Na3As-type sodium antimonide, +1.5% (0001) biaxial strain, out-of-plane dimension fixed | PBE+D3(BJ) (remark: without LO-TO splitting) | highest Γ-point phonon frequency 209 cm⁻¹
SnSi4Ge5 [I-4m2], -1.2% biaxial strain in the (001) plane | GFN1-xTB (tight binding) (remark: without LO-TO splitting) | highest Γ-point phonon frequency 352 cm⁻¹
MgZnSSe [P3m1] | PBEsol (remark: without LO-TO splitting) | highest Γ-point phonon frequency 345 cm⁻¹
Ge3Si2C [Cm] | GFN1-xTB (tight binding) (remark: without LO-TO splitting) | highest Γ-point phonon frequency 676 cm⁻¹
PZO (PbZrO3) [Amm2], 6 GPa | PET-OMat-S (machine-learned potential) (remark: without LO-TO splitting) | highest Γ-point phonon frequency 578 cm⁻¹
ordered Mg0.5Hg0.5O [P3m1] | PET-OMat-S (machine-learned potential) (remark: without LO-TO splitting) | highest Γ-point phonon frequency 567 cm⁻¹
BaPtSi3 [I4mm], -1.5% [001] uniaxial strain | PBEsol (remark: without LO-TO splitting) | highest Γ-point phonon frequency 359 cm⁻¹
ordered CdS0.75Se0.25 [P3m1], -1.5% (0001) biaxial strain, out-of-plane dimension fixed | PBE (remark: without LO-TO splitting) | highest Γ-point phonon frequency 290 cm⁻¹
KBa2PCl2 [P-6m2] | PET-OMat-S (machine-learned potential) (remark: without LO-TO splitting) | highest Γ-point phonon frequency 308 cm⁻¹
ThBiSe [P4/nmm] | r2SCAN (remark: without LO-TO splitting) | highest Γ-point phonon frequency 155 cm⁻¹
TaMo [Pm-3m], [001], [110] shear strain component = +5.4% | PBE (remark: without LO-TO splitting) | highest Γ-point phonon frequency 228 cm⁻¹
Ga2Al2AsSb3 [P-4m2] | PBEsol (remark: without LO-TO splitting) | highest Γ-point phonon frequency 345 cm⁻¹
1T-hafnium disulfide [P-3m1] | LDA (remark: without LO-TO splitting) | highest Γ-point phonon frequency 341 cm⁻¹; vs measured: highest zone-centre phonon = 336 cm⁻¹ (single crystal, Raman scattering)
LiInC12 [P6/mmm] | MACE-MPA-0 (machine-learned potential) (remark: doubtful: it relaxed to a cell whose proportions differ from the given one's by over 8%; without LO-TO splitting) | highest Γ-point phonon frequency 1400 cm⁻¹
SiIn [Fm-3m] | revPBE (remark: without LO-TO splitting) | highest Γ-point phonon frequency 191 cm⁻¹
ScGaAlN3 [Imm2] | PET-MAD-S 1.6 (machine-learned potential) (remark: without LO-TO splitting) | highest Γ-point phonon frequency 668 cm⁻¹